Computed values

Within r²SCAN, RbInO2 (#166) is found to have a formation energy of -1.72 eV per atom. Within r²SCAN, LiMg2Pt3Sb3 (#44) is found to have a formation energy of -0.74 eV per atom. LiPd (#227) was studied in r²SCAN, where its formation energy equals -0.36 eV per atom. Within r²SCAN, ScAlN2 (R-3m) is found to have a formation energy of -1.36 eV per atom. SrCu2Sn2 (#12) was studied in r²SCAN, where its formation energy equals -0.38 eV per atom. MnPdSi (#189) was studied in r²SCAN, where its formation energy equals -0.53 eV per atom. Within r²SCAN, MgOsB4 (Cmmm) is found to have a formation energy of -0.18 eV per atom. TaW3B4 (Pmm2) was studied in r²SCAN, where its formation energy equals -0.50 eV per atom. Within r²SCAN+rVV10, Cs3PtF (#221) is found to have a formation energy of -1.16 eV per atom. Within r²SCAN+rVV10, CsBi2ClF6 (Amm2) is found to have a formation energy of -2.56 eV per atom. Within GGA-PBE, Li2CuAl2 (#141) is found to have a formation energy of -0.09 eV per atom. Within r²SCAN, TaMo2N (#129) is found to have a formation energy of -0.66 eV per atom. In the lab, WTe2 (Pmn21) shows a formation enthalpy of -38 kJ/mol (single crystal, 298.15 K, fluorine combustion calorimetry). WTe2 (P-6m2) was studied in optB86b-vdW, where its formation energy equals -0.02 eV per atom. Within r²SCAN, Sr3YRhO6 (R-3c) is found to have a formation energy of -2.82 eV per atom. Within r²SCAN, Ru2TaSn (#139) is found to have a formation energy of -0.32 eV per atom. CaCdGe2O6 (#146) was studied in HSE, where its formation energy equals -1.90 eV per atom. RbTlWO4 (C2/m) was studied in r²SCAN, where its formation energy equals -2.06 eV per atom. Within r²SCAN, KAl(SO4)2 (P-3) is found to have a formation energy of -2.06 eV per atom. Within r²SCAN, Hf2Ta5Ag (#123) is found to have a formation energy of 0.01 eV per atom. Within r²SCAN, strontium hydride fluoride (SrHF) (#189) is found to have a formation energy of -2.43 eV per atom. When AuSn4 (η, Aea2) is measured, the formation enthalpy is -38.7 kJ/mol (273 K). Within GGA-PBE, AuSn4 (#124) is found to have a formation energy of -0.02 eV per atom. Ga2BAs2O8(AsO4) (C2) was studied in HSE, where its formation energy equals -1.61 eV per atom. barium calcium tungstate (Ba2CaWO6) (#87) was studied in r²SCAN+rVV10, where its formation energy equals -3.14 eV per atom. Within r²SCAN, BaPtN (#131) is found to have a formation energy of -0.77 eV per atom. Within r²SCAN, Sc3Ti2N5 (#139) is found to have a formation energy of -2.06 eV per atom. NiAs-type RhBi was studied in r²SCAN, where its formation energy equals -0.18 eV per atom. Mg9Se8I2 (#164) was studied in r²SCAN+rVV10, where its formation energy equals -1.42 eV per atom. YGaO3 (#161) was studied in r²SCAN, where its formation energy equals -2.95 eV per atom. Experiment gives HoBi (Fm-3m) a formation enthalpy of -224 kJ/mol (powder, 298 K, high-temperature direct synthesis calorimetry). rocksalt holmium bismuthide was studied in r²SCAN+rVV10, where its formation energy equals -1.10 eV per atom. Within r²SCAN, Na5InO4 (#111) is found to have a formation energy of -1.35 eV per atom. Experiment gives TlCuTe2 (phase not stated) a formation enthalpy of -72.6 kJ/mol (298 K, EMF). TlCuTe2 (P4/nmm) was studied in r²SCAN+rVV10, where its formation energy equals -0.16 eV per atom. Within r²SCAN+rVV10, Ba(BH4)Br (#160) is found to have a formation energy of -0.91 eV per atom.